First-principles data

Within PBEsol, ordered Sn0.5Ge0.5Si2N4 (Pm) is found to have a static dielectric constant of 9.8.
Within PBEsol, Ir3PdGeSi3 (Pm) is found to have a density of states within about 0.2 eV of the Fermi level of 0.239 states/eV per atom.
Within PBE, Ho2MnSi3 (P6/mmm) is found to have a volume of 18.6 Å³/atom.
Within rev-vdW-DF2, Ca3SO6 (P21/m) is found to have a mean electron effective mass of 0.53 m_e.
B2 CoFe was studied in PBEsol, where its volume equals 11.0 Å³/atom. Experimentally, CoFe (Pm-3m) has a volume of 11.66 Å³/atom (diffraction).
Within PBEsol, NbAg (P63/mmc) is found to have a formation energy of 1.12 eV/atom.
ScB5N6 (R32) (under 1 GPa pressure) was studied in LDA, where its mean electron effective mass equals 0.65 m_e.
Within rSCAN, Pt2NiCuAl12 (P3m1) (under 20 GPa pressure) is found to have a density of states within about 0.4 eV of the Fermi level of 0.251 states/eV per atom.
Within optB88-vdW, RuCoNiSi6 (P3m1) ((0001) biaxial strain, ε = +0.75%) is found to have a density of states within about 0.2 eV of the Fermi level of 0.383 states/eV per atom.
Within PBEsol, Ga2Al2GeO8 (C2/m) is found to have a static dielectric constant of 9.9.
IrPtNi2Si4 (Pm) ((100) biaxial strain, ε = -2%) was studied in PBE, where its density of states within about 0.2 eV of the Fermi level equals 0.266 states/eV per atom, its energy relative to the unstrained cell equals 9.473 meV/atom and its mean in-plane stress, positive in tension equals -5.633 GPa.
Ge2SSe (Pmn21) was studied in LDA (remark: doubtful: it relaxed to a cell whose proportions differ from the given one's by over 8%; without LO-TO splitting), where its highest zone-center phonon frequency equals 283 cm-1.
Within PBEsol, Ga3P2As (Imm2) (+2.4% uniaxial strain along [001]) is found to have a theoretical band gap of 0.76 eV.
ordered Sn0.5Si0.5O2 (Cmmm) was studied in HSE06, where its theoretical band gap equals 3.68 eV.
Within PBE, Ru4PtCu4Al3 (Cm) ((001) biaxial strain, ε = +1%) is found to have a volume of 13.7 Å³/atom.
TiSiC2 (P3m1) was studied in r²SCAN, where its theoretical band gap equals 1.37 eV.
Within LDA, SrSnBr4 (P4/nmm) (remark: doubtful: it includes the strain energy of another functional's geometry) is found to have a formation energy of -1.58 eV/atom.
ordered Cd0.5Zn0.5Te (R-3m) was studied in PBEsol, where its density of states within about 0.2 eV of the Fermi level equals 0.469 states/eV per atom and its mean Fermi velocity equals 5.855 10⁵ m/s.
Within EAM (force field), Fe5Pt3 (Im-3m) (remark: without LO-TO splitting) is found to have a highest zone-center phonon frequency of 304 cm-1.
zinc arsenide (Zn3As2) (Pn-3m) (under 3 GPa pressure) was studied in RPBE, where its volume equals 20.6 Å³/atom. Experiment gives Zn3As2 (Pn-3m) at ambient pressure a volume of 19.61 Å³/atom (diffraction).
MnCoGe (P63/mmc) was studied in LDA, where its density of states within about 0.2 eV of the Fermi level equals 0.733 states/eV per atom, its spin polarisation near the Fermi level equals -9.67 % and its largest spin moment on one atom equals 2.846 μB. Measurements on it find an ordered moment of 2.4 μB (hexagonal Ni2In-type, for Mn, NMR).
ordered In0.5Ga0.5P0.75As0.25 (R3m) was studied in HSE06, where its theoretical band gap equals 1.03 eV.
Within PBE, ordered Sn0.25Ge0.75 (P3m1) (+4.5% shear, axes [1-100] and [0001]) is found to have a mean distance to the nearest neighbour of 2.546 Å, a shortest distance from Sn to its first shell of neighbours of 2.620 Å and a longest distance from Sn to its first shell of neighbours of 2.695 Å.
LaCeH6 (R-3m) (-2.4% biaxial strain in the (11-20) plane) was studied in PBEsol (remark: doubtful), where its density of states within about 0.2 eV of the Fermi level equals 0.894 states/eV per atom.
ordered Hg2Sn0.5Ge0.5Se4 (C2) ([010] axis strained by +3.6%, remaining dimensions unchanged) was studied in r²SCAN, where its theoretical band gap equals 0.70 eV.
RhCu3 (R-3m) was studied in PET-OMat-S (machine-learned potential), where its volume equals 12.6 Å³/atom.
Within PBE, CdSnSSe (P4/mmm) is found to have a formation energy of -0.42 eV/atom.
ordered Hf0.5Zr0.5GeO4 (I-4m2) was studied in r²SCAN+rVV10, where its hole mass (harmonic mean over directions) equals 2.332 m_e.
ordered Hf0.25Ti0.25Zr0.5S2 (C222) ((100) biaxial strain, ε = -1.5%) was studied in GFN1-xTB (tight binding), where its theoretical band gap equals 0.52 eV.
Within PBEsol, Hf2Zr2CN3 (R3m) (+3% uniaxial strain along [0001]) is found to have a mean transverse strain of -0.756 %.
ordered Sn0.5Ge0.5S0.25Se0.75 (Pm) was studied in r²SCAN+rVV10, where its mean electron effective mass equals 0.32 m_e.
La2ScYO6 (P4/mmm) was studied in LDA, where its volume equals 13.9 Å³/atom.